{"compound": "A-type yttrium oxide", "space_group": "P-3m1, no. 164", "system": "uniaxially strained by -3.6% along [1-100], zero transverse strain", "method": "PBEsol0", "calculated E_g^dir [eV]": 6.861, "experiment": "unstrained Y2O3 (Ia-3): band gap 5.6 eV (approximate value)"}
{"compound": "tetragonal Au2Bi2O2SSe", "space_group": "P4mm, no. 99", "system": "at the lattice parameters of Ag2Bi2O2SSe", "method": "GW (G0W0 from r2SCAN)", "calculated E_g^dir [eV]": 0.758}
{"compound": "rhombohedral MgPb2Sn2S5", "space_group": "R3m, no. 160", "method": "HSE06", "calculated E_g^dir [eV]": 0.587}
{"compound": "PtS", "space_group": "P42/mmc", "system": "-1.5% biaxial strain in the (001) plane", "method": "GW (G0W0 from PBE)", "calculated E_g^dir [eV]": 1.087, "experiment": "PtS (tetragonal, B17, P42/mmc): band gap 0.64 eV (polycrystal, thermal gap, p-type)"}
{"compound": "monoclinic C12H12S4", "space_group": "C2/m, no. 12", "system": "pressurized to 4.5 GPa", "method": "mBEEF", "calculated E_g^dir [eV]": 2.052}
{"compound": "monoclinic YScTl2Se4", "space_group": "P2/m, no. 10", "method": "PBE0", "calculated E_g^dir [eV]": 2.271}
{"compound": "Pb2ScBiO6", "space_group": "R-3", "system": "+1.5% uniaxial strain along [0001]", "method": "HSE12", "calculated E_g^dir [eV]": 3.154}
{"compound": "LaTaN2O", "space_group": "Fmmm", "system": "+1.5% biaxial strain in the (100) plane", "method": "HSE06", "calculated E_g^dir [eV]": 1.635, "E_strain [meV per atom]": 9.125, "mean biaxial stress (tension positive) [GPa]": 7.580, "experiment": "unstrained LaTaN2O (alloy, Imma): band gap 2.0 eV (optical measurement)"}
{"compound": "Sc3GaAl4N8", "space_group": "Cm", "system": "+1% biaxial strain in the (010) plane", "method": "HSE06", "calculated E_g^dir [eV]": 4.482, "E_strain [meV per atom]": 2.273, "mean biaxial stress (tension positive) [GPa]": 3.122}
{"compound": "tetragonal CsAuSe2", "space_group": "P4/mbm, no. 127", "system": "pressurized to 2 GPa", "method": "evGW0@r2SCAN", "calculated E_g^dir [eV]": 2.640}
{"compound": "monoclinic Cu4Zr2Te5S", "space_group": "Cm, no. 8", "method": "HSE06", "calculated E_g^dir [eV]": 0.818}
{"compound": "C16Co3CrNO14", "space_group": "P21/m", "method": "rVV10", "calculated E_g^dir [eV]": 1.427}
{"compound": "triclinic CaAg2GeSSe3", "space_group": "P1, no. 1", "method": "r2SCAN", "remark": "doubtful: the gap is so narrow that the bands may be crossed or inverted", "calculated E_g^dir [eV]": 0.143}
{"compound": "K2NiF4-type calcium orthogermanate", "method": "LC-ωPBE", "calculated E_g^dir [eV]": 11.28}
{"compound": "orthorhombic ScHSSe", "space_group": "Cmc2_1, no. 36", "system": "ε_biax = +2% in the (010) plane", "method": "HSEsol", "calculated E_g^dir [eV]": 2.440, "optical transition energy (median) [eV]": 5.969}
{"compound": "orthorhombic Hf3GeO8", "space_group": "Cmmm, no. 65", "method": "evGW0@r2SCAN", "calculated E_g^dir [eV]": 2.864}
{"compound": "orthorhombic MgHg2Te3", "space_group": "Cmc2_1, no. 36", "method": "PBEsol", "calculated E_g^dir [eV]": 0.306}
{"compound": "monoclinic ScBiO3", "space_group": "Cc, no. 9", "method": "HSE06", "calculated E_g^dir [eV]": 3.975}
{"compound": "monoclinic tin monosulfide", "space_group": "P2_1/m, no. 11", "system": "ε_biax = -1% in the (001) plane", "method": "r2SCAN+rVV10", "calculated E_g^dir [eV]": 1.018, "experiment": "unstrained SnS (alpha-SnS, orthorhombic Pnma): smallest direct gap 1.39 eV (single crystal, 27 K, spectroscopic ellipsometry)"}
{"compound": "stannite copper cadmium germanium selenide", "system": "ε_biax = +2% in the (001) plane", "method": "HSE06", "calculated E_g^dir [eV]": 0.712, "experiment": "unstrained Cu2CdGeSe4 (I-42m): band gap 1.29 eV (300 K)"}
{"compound": "monoclinic C8H18N2O4", "space_group": "C2/m, no. 12", "system": "pressurized to 4.5 GPa", "method": "HSE06+D3(BJ)", "calculated E_g^dir [eV]": 6.573}
{"compound": "scrutinyite-type tin dioxide", "method": "SCAN+rVV10", "calculated E_g^dir [eV]": 1.928, "experiment": "SnO2 (Pbcn): band gap 3.74 eV (film, optical transmission)"}
{"compound": "tetragonal Cs2HI", "space_group": "P4/mbm, no. 127", "system": "ε_biax = +0.5% in the (001) plane", "method": "HSE06@PBE", "calculated E_g^dir [eV]": 3.929}
{"compound": "monoclinic AgCd2GaSe4", "space_group": "Cm, no. 8", "system": "+2% biaxial (010) strain at constant perpendicular cell length", "method": "HSE06", "calculated E_g^dir [eV]": 0.580, "experiment": "unstrained AgCd2GaSe4 (Pmn21): band gap 1.7 eV (293 K, optical absorption edge)"}
{"compound": "monoclinic In2F3", "space_group": "C2/m, no. 12", "system": "ε_biax = +1.5% in the (001) plane", "method": "WC", "calculated E_g^dir [eV]": 2.138}
{"compound": "rhombohedral Cd5Zn2S6Se", "space_group": "R3m, no. 160", "method": "r2SCAN+D3(BJ)", "calculated E_g^dir [eV]": 1.581}
{"compound": "rhombohedral Sn3PtS7Te", "space_group": "R3m, no. 160", "system": "under uniaxial strain of +1% in the [0001] direction", "method": "HSE06", "calculated E_g^dir [eV]": 1.144, "E_strain [meV per atom]": 0.706, "uniaxial stress σ (positive in tension) [GPa]": 0.975}
{"compound": "rhombohedral Y3ScO6", "space_group": "R3, no. 146", "system": "under uniaxial strain of +1.6% in the [0001] direction", "method": "r2SCAN", "calculated E_g^dir [eV]": 5.273}
{"compound": "triclinic C8H8O2Te2", "space_group": "P-1, no. 2", "system": "+1% biaxial (001) strain at constant perpendicular cell length", "method": "LDA", "calculated E_g^dir [eV]": 0.821}
{"compound": "triclinic Ag2SnSiTe4", "space_group": "P1, no. 1", "system": "under uniaxial strain of +1.5% in the [010] direction", "method": "r2SCANh", "calculated E_g^dir [eV]": 0.891}
{"compound": "scheelite-type rubidium perrhenate", "system": "ε_biax = +3% in the (100) plane", "method": "HSE06", "calculated E_g^dir [eV]": 5.818}
{"compound": "rhombohedral Sn2BiNbO6", "space_group": "R3, no. 146", "system": "under uniaxial strain of +3% in the [11-20] direction", "method": "HSE06", "calculated E_g^dir [eV]": 3.262, "hole conductivity effective mass (directional harmonic mean) [m_0]": 0.595}